Measurements on CSi (phase not stated) find a formation enthalpy of -65.3 kJ/mol, or -0.338 eV/atom (298 K, marked uncertain). With GGA-PBE, we obtain for monoclinic CSi [C2/c, no. 15] a formation energy per atom of 0.44 eV per atom.
With DFT-LDA, we obtain for L12 FePd$_{3}$ [Pm$\bar{3}$m, no. 221] a volume of 13.6 Å^3/atom.
Measurements on HgSe (F-43m) find a shear modulus of 14.8 GPa (isotropic average of measured elastic constants) and a Poisson's ratio of 0.361 (isotropic average of measured elastic constants). With PBE+D3(BJ), we obtain for cinnabar-type HgSe a G$_{H}$ of 14.64 GPa, a VRH Young's modulus of 37.51 GPa, an energy relative to zinc blende of -14.36 meV/atom and a Poisson's ratio ν$_{H}$ in the Hill approximation of 0.281.
Calculations on CoAg [P-3m1] with MACE-MPA-0 (machine-learned potential) yield an elastic stiffness constant C$_{44}$ of 33.37 GPa, a Poisson's ratio ν$_{H}$ in the Hill approximation of 0.339, a longitudinal sound velocity v$_{l}$ (polycrystalline) of 4.401 km/s, a transverse wave speed c$_{T}$ in a polycrystalline solid of 2.171 km/s and a θ$_{D}$ from elastic constants of 295.9 K.
With GGA-PBE, we obtain for YFe2BGe [Cmcm] a volume of 14.3 Å^3/atom.
As measured, SeZn (phase not stated) has a hole mass of 0.6 m_e (300 K, zincblende and wurtzite not distinguished). With DFT-LDA, we obtain for rhombohedral SeZn [R3m, no. 160] a hole conductivity effective mass (directional harmonic mean) of 0.236 m_0.
With r²SCAN, we obtain for rhombohedral Bi$_{2}$FeLaO$_{6}$ [R3, no. 146] (pressure: 10 GPa) a volume of 13.6 Å^3/atom.
Calculations on trigonal HfN$_{3}$NbZr [P$\bar{3}$m1, no. 164] (uniaxial [11$\bar{2}$0] strain of +2%, laterally clamped) with GGA-PBE yield a mean nearest-neighbour distance of 2.242 angstrom, a minimum first-shell distance around Zr of 2.279 angstrom and a maximum first-shell Zr–neighbour separation r$_{max}$ of 2.331 angstrom.
Calculations on tetragonal B$_{2}$CNi$_{2}$Y [I4/mmm, no. 139] (pressure: 15 GPa) with r²SCAN yield a volume of 10.0 Å^3/atom.
Calculations on trigonal Pb$_{3}$S$_{2}$Se [P$\bar{3}$m1, no. 164] with mBJ yield a calculated lowest direct bandgap of 0.865 eV.
Calculations on orthorhombic HfO$_{8}$TiZr$_{2}$ [Pmm2, no. 25] with GGA-PBE yield an electron effective mass of 1.30 m_0.
With PBE+D3, we obtain for hexagonal C$_{2}$SiSn [P6$_{3}$mc, no. 186] an electron effective mass of 0.35 m_0.
Calculations on monoclinic AlMn$_{2}$Sb [P2$_{1}$, no. 4] with GGA-PBE yield a magnetization M of 1.05 μB per atom.
Calculations on tetragonal CoNi$_{4}$Si$_{10}$ [I4/mmm, no. 139] with PET-OMat-S (machine-learned potential) yield a lowest optical-branch frequency at the BZ center (negative for an imaginary mode) of 80.93 cm⁻¹.
With HSE06@PBE, we obtain for monoclinic Al$_{2}$GaP$_{3}$ [Cc, no. 9] ((001) biaxial strain, ε = +1.5%) a calculated energy band gap of 2.21 eV.
Calculations on monoclinic BiPbZn$_{2}$ [Pm, no. 6] with GGA-PBEsol (remark: without LO-TO splitting) yield a top zone-centre optical mode of 183 cm⁻¹.
Calculations on cubic CdMg$_{3}$ [Pm$\bar{3}$m, no. 221] (uniaxial strain ∥ [001]: +1.6%) with CHGNet 0.3.0 (machine-learned potential) (remark: without LO-TO splitting) yield a top zone-centre optical mode of 186 cm⁻¹.
With HSE06+D3(BJ), we obtain for Rb2Na2Se3S3 [Cm] a calculated energy band gap of 1.17 eV.
Calculations on orthorhombic AsNbO$_{6}$Pb$_{2}$ [Pmm2, no. 25] with MACE-MPA-0 (machine-learned potential) yield a volume of 15.6 Å^3/atom.
In the lab, Ba2CoMoO6 (Fm-3m) shows an ordered moment of 2 μB (for Co, 4 K, neutron diffraction). With WC, we obtain for cubic Ba2CoMoO6 [Fm-3m, No. 225] a mean density of states in a window of roughly ±0.2 eV centred on E$_{F}$ of 0.456 states/eV per atom, a near-E$_{F}$ spin polarization of -100 % and a maximum spin magnetic moment on a single atom of 2.578 μB.
Calculations on Ti3Nb3Al2C4 [P-3m1] with PW91 yield a mean density of states in a window of roughly ±0.4 eV centred on E$_{F}$ of 0.336 states/eV per atom.
Calculations on cubic Ba$_{2}$MnO$_{6}$Ti [Fm$\bar{3}$m, no. 225] with PBEsol+U (remark: not the ground state; doubtful) yield a hole conductivity effective mass (directional harmonic mean) of 1.113 m_0.
Calculations on 2H-AuAlO2 [P63/mmc] with r²SCAN (remark: doubtful: it includes the strain energy of another functional's geometry) yield a formation energy per atom of -2.13 eV per atom.
With GGA-PBE, we obtain for hexagonal MoN$_{2}$Nb [P$\bar{6}$m2, no. 187] a mean density of states in a window of roughly ±0.2 eV centred on E$_{F}$ of 0.460 states/eV per atom and an average Fermi velocity of 4.756 10⁵ m/s.